compound  space group  system  theory  remark  result  measured
In5GaSb6  Cm  -  r2SCAN meta-GGA  -  theoretical energy band gap 0.00 eV  -
rock-salt calcium selenide  -  (001)-oriented surface, 14.7 Å thick  HSE06@PBE  -  electron affinity 2.04 eV  CaSe (Fm-3m): electron affinity 2.32 eV (temperature dependence of conductivity and thermionic emission)
Li9Bi2Sb  Immm  -  r2SCAN meta-GGA  -  Sb–neighbour distance averaged over the 8 closest atoms 2.846 Å  -
Li2HOI  Pnma  (001)-oriented surface, 13.2 Å thick  GGA-PBE  -  vertical distance between the film's topmost and bottommost nuclei 12.45 Å; minimum distance between any two atoms 0.973 Å  -
Cs2TiBrI2Cl3  Cm  -  optB88-vdW  doubtful  electron effective mass 1.94 mₑ  -
SnSi3O8  Cmmm  neutral Si vacancy (site 2 of 2), 24-atom cell  PBE+D3  doubtful: the moment doesn't fit the electron count, so bands are partly filled on this k-mesh  theoretical maximum gap around the Fermi energy 3.765 eV; theoretical ε(lowest unoccupied) − ε(highest occupied) 0.000 eV  -
PtNiGe  Pmmn  -  GGA-PBEsol  -  a 2.796 Å; cell length b 3.679 Å; lattice parameter c 7.971 Å; ρ 13.22 g/cm3; mean nearest-neighbor separation 2.367 Å; minimum distance between any two atoms 2.338 Å  -
SiGe  P3m1  -  GGA-PBE  doubtful  theoretical maximum gap around the Fermi energy 0.494 eV; theoretical ε(lowest unoccupied) − ε(highest occupied) 0.494 eV  Si0.5Ge0.5 (alloy, amorphous): optical gap 1.45 eV (film, hydrogenated a-Si,Ge:H, about 50 at.% Ge, glow discharge, Tauc plot)